First-principles data

With MACE-MPA-0 (machine-learned potential), we obtain for ordered Hf0.5Zr0.5O2 (space group I41/a) an energy relative to the P21 structure of 42.15 meV/atom.

Calculations on Ni4PtZn5 (space group C2/m) (-1.5% uniaxial strain along [100]) with PBE yield a uniaxial stress, positive in tension of -1.610 GPa.

Calculations on C6Ta5Zr (space group P-3m1) with revTPSS yield a density of states within about 0.4 eV of the Fermi level of 0.296 states/eV per atom.

With PBEsol, we obtain for a 2D sheet of GeSe a theoretical band gap of 2.24 eV.

With MACE-MPA-0 (machine-learned potential), we obtain for F3FeNa (space group Cmcm) (+1.5% biaxial strain in the (010) plane, other dimensions held) an energy relative to the unstrained cell of 2.235 meV/atom and a mean in-plane stress, positive in tension of 1.819 GPa.

With rev-vdW-DF2, we obtain for Cu3Fe3SSe5 (space group P3m1) (+2% biaxial strain in the (0001) plane) a density of states within about 0.4 eV of the Fermi level of 0.746 states/eV per atom, a spin polarisation near the Fermi level of -25.40 %, a largest spin moment on one atom of 3.105 μB, an energy relative to the unstrained cell of 6.196 meV/atom and a mean in-plane stress, positive in tension of 2.656 GPa.

With LDA, we obtain for ordered TiNCl0.5Br0.5 (space group Pmm2) a hole mass (harmonic mean over directions) of 0.253 m_e.

Calculations on Al4DyNi (space group Cmcm) with PBE yield a lattice constant a of 4.061 Å, a lattice constant b of 15.38 Å and a lattice constant c of 6.629 Å. In experiments on Al4DyNi (Cmcm), a = 4.042, b = 15.323, c = 6.589 Å (polycrystal, 1.6 K, neutron powder diffraction, on the paper's own axes).

With r2SCAN+rVV10, we obtain for ordered AlSe0.5S0.5 (space group Cm) a theoretical smallest direct gap of 1.919 eV.

Calculations on tetragonal O3PbTi (space group P4mm) with PBEsol (remark: doubtful) yield a lattice constant c of 4.189 Å and a mean distance from the Pb site to its 12 nearest neighbours of 2.843 Å. In experiments on O3PbTi (P4mm), a = 3.904, c = 4.15 Å (tetragonal perovskite, 298 K).

With vdW-DF2, we obtain for W6PtAl (space group Pm-3) a density of states within about 0.2 eV of the Fermi level of 0.453 states/eV per atom.

Calculations on CrCs6O7Ti (space group Pc) with r2SCAN yield a largest spin moment on one atom of 1.820 μB.